DFT results

## trigonal Hf1 Nb1 Si1 (#156), in the unit cell of HfMoSi
DFT-PBEsol results
resistivity from phonons at 300 K (in the basal plane): 23.51 μΩ cm
resistivity from phonons at 300 K (along c): 41.31 μΩ cm
electron-phonon coupling constant λ: 0.520
electrons' mean free path at 300 K: 4.502 nm

## alpha-titanium (#194)
DFT-PBEsol results
resistivity from phonons at 300 K (in the basal plane): 52.70 μΩ cm
resistivity from phonons at 300 K (along c): 50.58 μΩ cm
electron-phonon coupling constant λ: 0.651
electrons' mean free path at 300 K: 2.528 nm
experimental value: resistivity 46.9 μΩ cm (hcp (α), single crystal, in the basal plane, 300 K), resistivity 48 μΩ cm (single crystal, along c, 273 K), electron–phonon coupling constant 0.38 (empirical, from tunnelling, Tc and specific heat)

## hexagonal close-packed lutecium
DFT-PBEsol results
resistivity from phonons at 300 K (in the basal plane): 53.37 μΩ cm
resistivity from phonons at 300 K (along c): 24.47 μΩ cm
electron-phonon coupling constant λ: 0.571
electrons' mean free path at 300 K: 2.705 nm
experimental value: resistivity 76.6 μΩ cm (in the basal plane, 295 K, handbook value), resistivity 34.7 μΩ cm (along c, 295 K, handbook value), electron–phonon coupling constant 0.31

## CaPt5 (P6/mmm)
DFT-PBEsol results
resistivity from phonons at 300 K (in the basal plane): 20.59 μΩ cm
resistivity from phonons at 300 K (along c): 13.46 μΩ cm
electron-phonon coupling constant λ: 0.367
electrons' mean free path at 300 K: 7.365 nm

## AlB2-type magnesium diboride (#191), +1.6% uniaxial deformation along [0001], cell otherwise fixed
DFT-PBEsol results
resistivity from phonons at 300 K (in the basal plane): 6.382 μΩ cm
resistivity from phonons at 300 K (along c): 6.299 μΩ cm
electron-phonon coupling constant λ: 0.612
electrons' mean free path at 300 K: 18.37 nm
experimental value: unstrained MgB2 (AlB2 type, P6/mmm): resistivity 10 μΩ cm (300 K, clean sample); unstrained MgB2 (P6/mmm): resistivity 14.4 μΩ cm (polycrystal, 300 K, fully dense, minor MgO, four-probe), electron–phonon coupling constant 0.89 (polycrystal, 87.7% dense, by McMillan's formula, McMillan formula with Tc = 39 K)

## trigonal niobium subcarbide (#164)
DFT (r2SCAN) results
resistivity from phonons at 300 K (in the basal plane): 24.59 μΩ cm
resistivity from phonons at 300 K (along c): 20.47 μΩ cm
electron-phonon coupling constant λ: 0.207
electrons' mean free path at 300 K: 12.98 nm
experimental value: Nb2C (hcp, P63/mmc): resistivity 65 μΩ cm (298 K)

## hexagonal titanium diboride
DFT-PBEsol results
resistivity from phonons at 300 K (in the basal plane): 5.989 μΩ cm
resistivity from phonons at 300 K (along c): 7.553 μΩ cm
electron-phonon coupling constant λ: 0.113
electrons' mean free path at 300 K: 41.32 nm
experimental value: resistivity 6.6 μΩ cm (single crystal, 298 K), resistivity 6.5 μΩ cm (single crystal, along c, 293 K)

## Mo2SbP (P-6m2), on the lattice of Mo2AsP
DFT-PBEsol results
resistivity from phonons at 300 K (in the basal plane): 17.16 μΩ cm
resistivity from phonons at 300 K (along c): 9.472 μΩ cm
electron-phonon coupling constant λ: 0.321
electrons' mean free path at 300 K: 7.892 nm

## hexagonal In1 N1 Ti2 (#194)
DFT-PBEsol results
resistivity from phonons at 300 K (in the basal plane): 32.09 μΩ cm
resistivity from phonons at 300 K (along c): 32.62 μΩ cm
electron-phonon coupling constant λ: 0.419
electrons' mean free path at 300 K: 7.792 nm

## trigonal C1 N1 Nb1 W1 (#156)
DFT-PBEsol results
remark: doubtful
resistivity from phonons at 300 K (in the basal plane): 20.68 μΩ cm
resistivity from phonons at 300 K (along c): 29.42 μΩ cm
electron-phonon coupling constant λ: 0.112
electrons' mean free path at 300 K: 20.54 nm

## TiW2N3 (P-6m2)
DFT (r2SCAN) results
resistivity from phonons at 300 K (in the basal plane): 35.90 μΩ cm
resistivity from phonons at 300 K (along c): 60.78 μΩ cm
electron-phonon coupling constant λ: 0.726
electrons' mean free path at 300 K: 3.502 nm

## hexagonal Mo1 Ru3 (#187)
DFT (r2SCAN) results
resistivity from phonons at 300 K (in the basal plane): 16.21 μΩ cm
resistivity from phonons at 300 K (along c): 22.85 μΩ cm
electron-phonon coupling constant λ: 0.817
electrons' mean free path at 300 K: 4.023 nm